First-principles data

Q: What does OFR2 give for Pt1 Si4 Zr4 (C2/m, monoclinic) (remark: doubtful: it includes the strain energy of another functional's geometry)?
A: The formation energy from the elements is -1.0 eV/atom.

Task: estimate the SCAN+rVV10 result for Mn3 Nb5 (P4/mmm, tetragonal).
Answer: 589 nm reflectivity 63.97 %, real part of the complex refractive index at 589 nm 4.506, extinction coefficient at 589 nm 4.439, real part of the complex refractive index at 193 nm 1.025 and extinction coefficient at 193 nm 3.003

Q: What does PET-MAD-S 1.6 (machine-learned potential) give for Mg3Y3RhAgZn (P-6)?
A: The volume per atom is 22 Å³ per atom.

Task: estimate the HSE06 result for brownmillerite-type Sr$_{2}$In$_{2}$O$_{5}$ (uniaxial strain ∥ [010]: -0.5%).
Answer: cell length a 15.89 Å, cell parameter along the b axis 6.042 Å, cell parameter along the c axis 5.852 Å, mass density 5.733 g/cm3, mean distance to the closest neighbouring atom 2.161 Å and minimum first-shell coordination distance d$_{min}$ of In 2.023 Å
Measurements on Sr2In2O5 (Ima2) find a = 15.84, b = 6.049, c = 5.81 Å (diffraction, on the paper's own axes).

Task: estimate the PBEsol result for Fe6 Ga1 Tl1 (P4/mmm, tetragonal) ((001)-plane biaxial strain: -1.5%).
Answer: cell length a 3.686 Å, cell parameter along the c axis 7.374 Å, mass density 10.10 g/cm3, mean distance to the closest neighbouring atom 2.546 Å, minimum first-shell coordination distance d$_{min}$ of Tl 2.607 Å and distance from Tl to its farthest first-shell neighbor 2.690 Å

Task: estimate the r2SCAN+rVV10 result for B2 Ge2 H12 N2 (P2$_{1}$/c, monoclinic).
Answer: calculated minimum direct band gap 4.275 eV

Q: What does r²SCAN give for Ge1 Pt2 Si1 (P4/nmm, tetragonal)?
A: The mass density is 13.35 g/cm3, the mean distance to the closest neighbouring atom is 2.452 Å, the cell length a is 3.490 Å, the cell parameter along the c axis is 10.02 Å and the mean Pt-site bond distance (CN = 10) is 2.748 Å.

Q: What does PBEsol give for Mg2 Pb3 S3 Se2 (Imm2, orthorhombic) ((001)-plane biaxial strain: +1%)?
A: The volume per atom is 24 Å³ per atom.